Computed values

- 1T-HfS2 (P-3m1), +0.75% biaxial strain in the (0001) plane: LDA theoretical minimum direct band gap 1.686 eV
- cesium lithium tungstate (I4̄): B3PW91 theoretical minimum direct band gap 6.721 eV
- ordered Mg₀.₂₅Zn₀.₇₅Te (Pm): HSEsol+SOC theoretical minimum direct band gap 1.858 eV; vs experiment: Mg0.25Zn0.75Te (alloy, F-43m): band gap 2.4 eV (UV-vis-NIR transmittance)
- AlPbO3 (P-31m): HSE06 theoretical minimum direct band gap 1.215 eV